First-principles data

r2SCAN+D3(BJ) gives Nb8Te3S (I4mm) a density of 7.708 g/cm³, a mean distance to the nearest neighbour of 2.748 Å, a lattice constant a of 4.837 Å, a lattice constant c of 21.33 Å, a mean distance from Te to its 5 nearest neighbours of 2.892 Å and a mean distance from S to its 5 nearest neighbours of 2.565 Å.

MS0 predicts that RbScO2 (P6_3/mmc) (+2% strain along [1-100], no Poisson relaxation) has an energy relative to the unstrained cell of 4.288 meV/atom and a uniaxial stress, positive in tension of 4.265 GPa.

hybrid DFT (HSE06) predicts that Al4AsSb3 (Pmm2) has a volume of 27.6 Å³ per atom.

PET-OMAD-S (machine-learned potential) gives Ca2PdAu (Amm2) a volume of 23.4 Å³ per atom.

PBEsol+D3(BJ) gives Zn3Hg2Te5 (R3m) a computed smallest direct gap of 0.226 eV.

DFT (r2SCAN) predicts that YMoN3 (Ama2) (+0.75% biaxial strain in the (010) plane) has a static permittivity of 25.8.

DFT (LDA) gives TiRhCuGa (F-43m) (+2.4% biaxial strain in the (111) plane) a volume of 13.7 Å³ per atom.

hybrid DFT (HSE06) gives In5Sb3As2 (C2) a computed band gap of 0.27 eV. Experimentally, InAs0.4Sb0.6 (alloy, F-43m) has an optical gap of 0.1 eV (298 K, approximate composition of gap minimum; may be raised by Moss-Burstein shift, optical absorption).

r2SCAN+D3(BJ) predicts that InAs (P4/nmm) has a volume of 24.1 Å³ per atom. Experiment gives InAs (F-43m) a volume of 27.79 Å³/atom (diffraction).

r2SCAN+D3(BJ) predicts that rhombohedral bismuth selenide (+1.2% [11-20] uniaxial strain) has an energy relative to the unstrained cell of 0.833 meV/atom and a uniaxial stress, positive in tension of 0.767 GPa.

MS1 gives Al5Bi3Se3 (Pmm2) a hole mass (harmonic mean over directions) of 0.135 m_e.

DFT (r2SCAN) predicts that AuLi (Pmma) has a density of states within about 0.4 eV of the Fermi level of 0.229 states/eV per atom and a highest zone-centre vibration of the computed cell of 343.1 cm⁻¹.